Simulation summary

- Hg1 Mg2 S6 Zn3 (space group Cm, monoclinic), neutral V_Zn center (site 3 of 3), pure-element reservoirs, 36-atom supercell: hybrid DFT (HSE06) defect formation energy 4.21 eV
- Co1 Pd2 (space group Immm, orthorhombic): BEEF-vdW volume 14.4 Å³ per atom
- Ag3 Hf1 (space group P4/nmm, tetragonal): DFT-PBEsol volume 17.9 Å³ per atom
- EuGa4 (space group I4/mmm), (100) surface, 4.3 Å film: DFT-PBEsol density of states within about 0.2 eV of the Fermi level 1.257 states/eV per atom, spin polarisation near the Fermi level 44.41 %, largest spin moment on one atom 6.815 μB
- (11-20) Ge1 La1 Se1 Y1 surface (space group R3m, rhombohedral), t_film = 8.4 Å: hybrid DFT (HSE06) (remark: doubtful: the gap is so narrow that the bands may be crossed or inverted) theoretical smallest direct gap 0.349 eV
- (110) Br4 Ca1 Li2 surface (space group C2/m, monoclinic), t_film = 16.2 Å: TASK electron affinity 0.97 eV
- (100) Fe1 Pd1 Rh1 surface (space group P4/nmm, tetragonal), t_film = 6.7 Å: hybrid DFT (HSE06) theoretical band gap 0.00 eV
- Al3 Pd2 Pt1 Zr3 (space group P31m, trigonal), Cu_Pd center, site fraction 1/6: hybrid DFT (HSE06) substitution energy 1.55 eV
- Al2 Ca1 Pt3 (space group P6/mmm, hexagonal): TPSS (remark: doubtful) density of states within about 0.4 eV of the Fermi level 0.262 states/eV per atom
- Fe6 Ga1 Ge1 (space group P-6m2, hexagonal): optB88-vdW (remark: doubtful: it includes the strain energy of another functional's geometry) energy of formation -0.08 eV per atom
- (11-20) Al1 Ge1 P1 surface (space group P3m1, trigonal), t_film = 9.8 Å: hybrid DFT (HSE06) (remark: doubtful: it includes the strain energy of another functional's geometry) surface energy 1.04 J/m²
- (110) Cu2 O3 Si1 surface (space group Cmc21, orthorhombic), t_film = 14.0 Å: hybrid DFT (HSE06) ionization potential 6.87 eV
- 4H-ZnS, Ru_Zn center (site 2 of 2), site fraction 1/16: r2SCAN+rVV10 substitution energy 3.43 eV
- Ag1 Au7 Sb8 Sn8 (space group P1, triclinic): DFT-PBEsol energy of formation -0.14 eV per atom
- W2TiMoSe8 (space group Pmm2), neutral W interstitial, 24-atom cell, from the pure elements: hybrid DFT (HSE06) (remark: doubtful: it includes the strain energy of another functional's geometry) defect formation energy 2.70 eV
- (010) monoclinic CeNbO4 surface, t_film = 5.6 Å: PBEsol+SOC theoretical band gap 0.00 eV [expt.: CeNbO4 (C2/c): optical gap = 3.25 eV (from a fit with excitons, not a Tauc plot, at room temperature, by diffuse reflectance, on a powder)]